AlInN5Sc2Y [C2/m, No. 12] was studied in DFT-r2SCAN, where its cell volume per atom equals 12 Å^3/atom.

Within DFT-PBEsol, Al3Fe8 [R-3m, No. 166] is found to have a cell volume per atom of 11 Å^3/atom.

Within r2SCAN+rVV10, CrInS3 [Cmc21, No. 36] is found to have a cell volume per atom of 21 Å^3/atom.

ordered Cd0.2Zn0.8O [I4/mmm, No. 139] was studied in DFT-r2SCAN, where its cell volume per atom equals 11 Å^3/atom.

When IrSbS (Pca21) is measured, the volume is 18.23 Å³/atom (diffraction). Within DFT-r2SCAN, tolovkite (IrSbS) [P213] is found to have a cell volume per atom of 19 Å^3/atom.

Within r2SCAN+D3(BJ), Al2GaS3 [C2/m, No. 12] is found to have a cell volume per atom of 22 Å^3/atom.

CaMgFe6O10 [Amm2] was studied in DFT-PBEsol (remark: doubtful), where its cell volume per atom equals 10 Å^3/atom.

Within GFN1-xTB (tight binding), ordered Sn0.5Ge0.5Si2N4 [Pm, No. 6] is found to have a cell volume per atom of 12 Å^3/atom.

Ti4CuAl3 [R3m] was studied in PET-OMAD-S (machine-learned potential), where its cell volume per atom equals 16 Å^3/atom.

Cu3Pd5Sn3 [Cm, No. 8] was studied in DFT-r2SCAN, where its cell volume per atom equals 16 Å^3/atom.

Within PET-OMat-S (machine-learned potential), Co4MnNi2 [Cm, No. 8] is found to have a cell volume per atom of 11 Å^3/atom.

Within vdW-DF2, Ge2Hf10Sn4TiZr [Imm2, No. 44] is found to have a cell volume per atom of 22 Å^3/atom.

Al2MgTe4 [C2, No. 5] was studied in DFT-r2SCAN, where its cell volume per atom equals 33 Å^3/atom.

Within LAK, ordered CaPdAl2Si0.5Ge0.5 [Amm2, No. 38] is found to have a cell volume per atom of 19 Å^3/atom.

Within PET-OMAD-S (machine-learned potential), As2InRbZn [C2/m, No. 12] is found to have a cell volume per atom of 28 Å^3/atom.

CCrNNb [R3m, No. 160] was studied in DFT-r2SCAN, where its cell volume per atom equals 10 Å^3/atom.